Simulation summary

formula & space group & system & measured & method & volume [Å³/atom] \\
\hline
tetragonal Co4Ag2PtNi & P4/mmm & - & - & PET-OMat-S (machine-learned potential) & 13.4 \\
tetragonal NbBiBa2O6 & P4/mmm & - & - & GGA-PBEsol & 15.5 \\
trigonal ordered Cd0.75Zn0.25Se & P3m1 & uniaxial strain ε = +4.5% along [11-20] & - & PET-MAD-S 1.6 (machine-learned potential) & 27.6 \\
monoclinic ordered W0.25Mo0.75SSe & Cm & uniaxial strain ε = +1.5% along [001] & - & PBE+D3(BJ) & 18.8 \\
C36 TiCo2 & P63/mmc & - & TiCo2 (Fd-3m): volume 12.55 Å³/atom (diffraction) & EAM (force field) & 13.1 \\
monoclinic ZrCS & C2/m & - & - & GGA-PBE & 15.1 \\
tetragonal VTaO5 & I4mm & P = 6 GPa & VTaO5 (Pnma) at ambient pressure: volume 16.19 Å³/atom (diffraction) & PET-OMat-S+D3(BJ) (machine-learned potential) & 16.6 \\
orthorhombic PtRuO4 & Cmmm & uniaxial strain ε = +0.5% along [010] & - & GGA-PBEsol & 10.6 \\